First-principles data

Calculations on Au1 Ga3 La1 (I-4m2) with DFT (LDA) yield a V/N of 19.2 A^3/atom.

With DFT (LDA), we obtain for Mo1 Pt1 Se4 (P3m1) a V/N of 20.5 A^3/atom.

Calculations on CSi3 (Cmcm) with DFT-PBEsol yield a V/N of 14.7 A^3/atom.

With DFT-PBEsol, we obtain for elemental magnesium (C2/m) a V/N of 22.5 A^3/atom. In the lab, Mg (P63/mmc) shows a volume of 23.79 Å³/atom (diffraction).

Calculations on Hf1 Mo1 N2 (P-6m2) with PET-OMat-S (machine-learned potential) yield a V/N of 10.7 A^3/atom.

With DFT-PBEsol, we obtain for Hf1 La1 Na1 O6 Ti1 (F-43m) a V/N of 12.4 A^3/atom.

With PET-OMAD-S (machine-learned potential), we obtain for Ag1 Al3 Cu1 (Cm) (uniaxial [100] strain of +0.8%) a V/N of 15.0 A^3/atom.

Calculations on α-Zn3P2 (P42/nmc) (+2% biaxial strain in the (100) plane) with DFT-PBEsol yield a V/N of 18.4 A^3/atom. In the lab, unstrained Zn3P2 (P42/nmc) shows a volume of 18.59 Å³/atom (diffraction).